When monoclinic Ru₂CuSr₃O₉ (space group C2/c, monoclinic) is calculated with hybrid DFT (HSE06), the mean atomic volume is 12.1 Å3/atom.

When ferroelectric lithium metatantalate is calculated with hybrid DFT (HSE06), the mean atomic volume is 10.5 Å3/atom. In the lab, LiTaO3 (R3c) shows a volume of 10.56 Å³/atom (diffraction).

When monoclinic lead tetrafluorostannate (space group P2₁, monoclinic) is calculated with DFT (r2SCAN), the mean atomic volume is 17.0 Å3/atom.

We ran DFT (r2SCAN) on tetragonal PbRhLi₂ (space group P4/nmm, tetragonal) and found that its mean atomic volume is 16.6 Å3/atom.